Simulation summary

[DFT-PBEsol] LaAuSi (I-4m2): elastic constant C33 = 179.9 GPa, elastic constant C44 = 38.17 GPa, intraband plasma frequency ω_p (isotropic average) = 2.865 eV, unscreened plasma energy in the basal plane = 3.146 eV, unscreened plasma frequency along c = 2.198 eV, (ρλ)_avg over directions = 20.53 10⁻¹⁶ Ω m²
[DFT-PBEsol] strontium zincate (P3_121): elastic constant C33 = 131.9 GPa, elastic constant C44 = 32.52 GPa, maximum zone-centre vibrational frequency of the computational cell = 624.7 1/cm, Poisson's ratio ν_H in the Hill approximation = 0.362, longitudinal wave speed c_L in a polycrystal = 5.251 km s⁻¹, shear sound speed (polycrystalline) = 2.439 km s⁻¹
[rVV10] WSn3S3Se5 (P3m1): elastic constant C33 = 37.54 GPa, elastic constant C44 = 9.73 GPa, Poisson's ratio ν_H in the Hill approximation = 0.275
[DFT-PBEsol] CaY2TiO6 (R3): elastic constant C33 = 165.9 GPa, elastic constant C44 = 62.62 GPa, Poisson's ratio ν_H in the Hill approximation = 0.299, longitudinal wave speed c_L in a polycrystal = 6.910 km s⁻¹, shear sound speed (polycrystalline) = 3.701 km s⁻¹, θ_D from elastic constants = 524.0 K
[DFT-PBEsol] Nb3HfCN3 (I4mm): elastic constant C33 = 628.1 GPa, elastic constant C44 = 116.7 GPa, Poisson's ratio ν_H in the Hill approximation = 0.273, longitudinal wave speed c_L in a polycrystal = 7.419 km s⁻¹, shear sound speed (polycrystalline) = 4.148 km s⁻¹, θ_D from elastic constants = 620.5 K
[HSE06+D3(BJ)] HfZr2Se3Te3 (P3m1): elastic constant C33 = 64.27 GPa, elastic constant C44 = 22.61 GPa, Poisson's ratio ν_H in the Hill approximation = 0.193
[DFT-PBEsol] Ba2IrAuN (P4/mmm): elastic constant C33 = 334.6 GPa, elastic constant C44 = 19.08 GPa, Poisson's ratio ν_H in the Hill approximation = 0.303, longitudinal wave speed c_L in a polycrystal = 3.556 km s⁻¹, shear sound speed (polycrystalline) = 1.891 km s⁻¹, θ_D from elastic constants = 217.7 K
[hybrid DFT (HSE06)] Ba2Mg3Si (R-3m): elastic constant C33 = 53.04 GPa, elastic constant C44 = 21.62 GPa, Poisson's ratio ν_H in the Hill approximation = 0.223, longitudinal wave speed c_L in a polycrystal = 4.045 km s⁻¹, shear sound speed (polycrystalline) = 2.416 km s⁻¹, θ_D from elastic constants = 257.4 K
[optB88-vdW] Sr4N2HBr (R-3m): elastic constant C33 = 71.32 GPa, elastic constant C44 = 27.09 GPa, Poisson's ratio ν_H in the Hill approximation = 0.225, longitudinal wave speed c_L in a polycrystal = 4.495 km s⁻¹, shear sound speed (polycrystalline) = 2.679 km s⁻¹, θ_D from elastic constants = 313.4 K
[DFT-PBEsol] Nb4Rh (R-3m): elastic constant C33 = 307.0 GPa, elastic constant C44 = 82.08 GPa, intraband plasma frequency ω_p (isotropic average) = 5.134 eV, unscreened plasma energy in the basal plane = 4.938 eV, (ρλ)_avg over directions = 9.136 10⁻¹⁶ Ω m², ρ_0λ within the basal plane = 9.489 10⁻¹⁶ Ω m²
[DFT-PBEsol] NaSr2InI6 (R3): elastic constant C33 = 19.01 GPa, elastic constant C44 = 5.84 GPa, maximum zone-centre vibrational frequency of the computational cell = 129.6 1/cm, Poisson's ratio ν_H in the Hill approximation = 0.383, longitudinal wave speed c_L in a polycrystal = 2.260 km s⁻¹, shear sound speed (polycrystalline) = 0.984 km s⁻¹
[DFT-PBEsol] MgHg2Zn3Se6 (P3m1): elastic constant C33 = 101.7 GPa, elastic constant C44 = 15.81 GPa, Poisson's ratio ν_H in the Hill approximation = 0.347, longitudinal wave speed c_L in a polycrystal = 3.647 km s⁻¹, shear sound speed (polycrystalline) = 1.764 km s⁻¹, θ_D from elastic constants = 201.7 K
[DFT-PBEsol] gallium mononitride (P4_2/mnm): elastic constant C33 = 368.9 GPa, elastic constant C44 = 85.69 GPa, Poisson's ratio ν_H in the Hill approximation = 0.284, Vickers hardness H_V from an empirical formula = 13.35 GPa, longitudinal wave speed c_L in a polycrystal = 7.086 km s⁻¹, shear sound speed (polycrystalline) = 3.889 km s⁻¹ [measured: GaN (P63mc): Poisson's ratio = 0.255 (isotropic average of measured elastic constants), longitudinal speed of sound = 7.8 km/s (from the single-crystal elastic constants), transverse speed of sound = 4.444 km/s (single crystal, average of measured single-crystal elastic constants); GaN (wurtzite, P63mc): microindentation hardness = 10.2 GPa]
[hybrid DFT (HSE06)] ZrInAl2 (P4/mmm): elastic constant C33 = 174.5 GPa, elastic constant C44 = 49.27 GPa, Poisson's ratio ν_H in the Hill approximation = 0.296, longitudinal wave speed c_L in a polycrystal = 5.282 km s⁻¹, shear sound speed (polycrystalline) = 2.845 km s⁻¹, θ_D from elastic constants = 355.8 K
[HISS] BaMgSi3 (I-4m2): elastic constant C33 = 55.75 GPa, elastic constant C44 = 12.42 GPa, Poisson's ratio ν_H in the Hill approximation = 0.387, longitudinal wave speed c_L in a polycrystal = 4.350 km s⁻¹, shear sound speed (polycrystalline) = 1.865 km s⁻¹, θ_D from elastic constants = 223.4 K
[DFT (r2SCAN)] GaAlO3 (R3c): elastic constant C33 = 426.6 GPa, elastic constant C44 = 118.7 GPa, Poisson's ratio ν_H in the Hill approximation = 0.269, longitudinal wave speed c_L in a polycrystal = 8.947 km s⁻¹, shear sound speed (polycrystalline) = 5.030 km s⁻¹, θ_D from elastic constants = 799.2 K
[hybrid DFT (HSE06)] ZrVAl2 (P4/mmm): elastic constant C33 = 181.3 GPa, elastic constant C44 = 118.4 GPa, Poisson's ratio ν_H in the Hill approximation = 0.266, longitudinal wave speed c_L in a polycrystal = 6.715 km s⁻¹, shear sound speed (polycrystalline) = 3.790 km s⁻¹, θ_D from elastic constants = 493.2 K
[DFT-PBEsol] VZrCN (R-3m): elastic constant C33 = 465.6 GPa, elastic constant C44 = 147.0 GPa, Poisson's ratio ν_H in the Hill approximation = 0.268, longitudinal wave speed c_L in a polycrystal = 8.493 km s⁻¹, shear sound speed (polycrystalline) = 4.780 km s⁻¹, θ_D from elastic constants = 725.5 K
[DFT-PBEsol] CdSnAsSb (R3m): elastic constant C33 = 73.35 GPa, elastic constant C44 = 12.25 GPa, Poisson's ratio ν_H in the Hill approximation = 0.332, longitudinal wave speed c_L in a polycrystal = 3.444 km s⁻¹, shear sound speed (polycrystalline) = 1.729 km s⁻¹, θ_D from elastic constants = 183.9 K
[DFT-PBEsol] V2CSn MAX phase (P6_3/mmc): elastic constant C33 = 275.7 GPa, elastic constant C44 = 99.82 GPa, Poisson's ratio ν_H in the Hill approximation = 0.268, longitudinal wave speed c_L in a polycrystal = 5.982 km s⁻¹, shear sound speed (polycrystalline) = 3.369 km s⁻¹, θ_D from elastic constants = 473.1 K
[DFT-PBEsol] PtPbAsO6 (P312): elastic constant C33 = 83.61 GPa, elastic constant C44 = 51.61 GPa, Poisson's ratio ν_H in the Hill approximation = 0.270, longitudinal wave speed c_L in a polycrystal = 4.517 km s⁻¹, shear sound speed (polycrystalline) = 2.534 km s⁻¹, θ_D from elastic constants = 360.1 K
[rVV10] WTaS2Se2 (P-6m2): elastic constant C33 = 58.91 GPa, elastic constant C44 = 10.44 GPa, Poisson's ratio ν_H in the Hill approximation = 0.270
[DFT-PBEsol] YSc5N6 (P-3m1): elastic constant C33 = 420.2 GPa, elastic constant C44 = 155.1 GPa, Poisson's ratio ν_H in the Hill approximation = 0.196, longitudinal wave speed c_L in a polycrystal = 9.324 km s⁻¹, shear sound speed (polycrystalline) = 5.734 km s⁻¹, θ_D from elastic constants = 831.0 K
[DFT-PBEsol] B2AsP (P-4m2): elastic constant C33 = 308.8 GPa, elastic constant C44 = 165.3 GPa, Poisson's ratio ν_H in the Hill approximation = 0.146, Vickers hardness H_V from an empirical formula = 21.70 GPa, longitudinal wave speed c_L in a polycrystal = 9.065 km s⁻¹, shear sound speed (polycrystalline) = 5.838 km s⁻¹
[DFT-PBEsol] IrNiSn4 (R-3m): elastic constant C33 = 158.2 GPa, elastic constant C44 = 42.52 GPa, Poisson's ratio ν_H in the Hill approximation = 0.348, longitudinal wave speed c_L in a polycrystal = 4.027 km s⁻¹, shear sound speed (polycrystalline) = 1.943 km s⁻¹, θ_D from elastic constants = 237.3 K
[DFT-PBEsol] Ta2Rh (I4/mcm): elastic constant C33 = 429.0 GPa, elastic constant C44 = 73.41 GPa, intraband plasma frequency ω_p (isotropic average) = 3.241 eV, unscreened plasma energy in the basal plane = 3.093 eV, unscreened plasma frequency along c = 3.520 eV, (ρλ)_avg over directions = 15.09 10⁻¹⁶ Ω m²
[DFT-PBEsol] Fr5CuO2Te (P4/mmm): elastic constant C33 = 36.64 GPa, elastic constant C44 = 3.94 GPa, Poisson's ratio ν_H in the Hill approximation = 0.349, longitudinal wave speed c_L in a polycrystal = 2.119 km s⁻¹, shear sound speed (polycrystalline) = 1.019 km s⁻¹, θ_D from elastic constants = 101.2 K
[DFT-PBEsol] In2B2P3Sb (R3m): elastic constant C33 = 210.6 GPa, elastic constant C44 = 36.20 GPa, Poisson's ratio ν_H in the Hill approximation = 0.278, Vickers hardness H_V from an empirical formula = 6.501 GPa, longitudinal wave speed c_L in a polycrystal = 5.355 km s⁻¹, shear sound speed (polycrystalline) = 2.968 km s⁻¹
[DFT (r2SCAN)] Ba2GaTaO6 (P4/mmm): elastic constant C33 = 216.6 GPa, elastic constant C44 = 113.3 GPa, Poisson's ratio ν_H in the Hill approximation = 0.236, longitudinal wave speed c_L in a polycrystal = 6.263 km s⁻¹, shear sound speed (polycrystalline) = 3.682 km s⁻¹, θ_D from elastic constants = 512.7 K
[DFT-PBEsol] Pt3CuAl2 (P3m1): elastic constant C33 = 326.0 GPa, elastic constant C44 = 36.91 GPa, Poisson's ratio ν_H in the Hill approximation = 0.368, longitudinal wave speed c_L in a polycrystal = 4.323 km s⁻¹, shear sound speed (polycrystalline) = 1.976 km s⁻¹, θ_D from elastic constants = 272.0 K
[DFT-PBEsol] Li5PSe (P4/mmm): elastic constant C33 = 67.78 GPa, elastic constant C44 = 47.97 GPa, Poisson's ratio ν_H in the Hill approximation = 0.160, longitudinal wave speed c_L in a polycrystal = 6.132 km s⁻¹, shear sound speed (polycrystalline) = 3.900 km s⁻¹, θ_D from elastic constants = 519.1 K
[DFT (r2SCAN)] AlNO4 (I-4): elastic constant C33 = 75.59 GPa, elastic constant C44 = 38.73 GPa, Poisson's ratio ν_H in the Hill approximation = 0.273, longitudinal wave speed c_L in a polycrystal = 6.058 km s⁻¹, shear sound speed (polycrystalline) = 3.387 km s⁻¹, θ_D from elastic constants = 506.7 K